{"formula": "Zn₁₄Ni₃Lu₂", "sg": "R3̄m", "xc": "r2SCAN", "density [g/cm³]": 8.74, "energy above competing phases [meV/atom]": -43, "cohesive energy [eV/atom]": 2.60, "states at Fermi level [per eV per atom]": 0.36}
{"formula": "2H-BaMnO3", "sg": "P63/mmc", "xc": "a Pourbaix diagram (r2SCAN+rVV10, with tabulated energies of ions and oxides)", "largest share of its atoms other than O and H that dissolve or leave as gas at pH 14 from 0.6 to 1.5 V [%]": 100, "volume of the solids with oxygen that it turns into where it is least stable at pH 14 from 0.6 to 1.5 V, over its own": 0.0, "largest driving force to decompose in water at pH 14 from 0.6 to 1.5 V [eV per atom]": 0.13}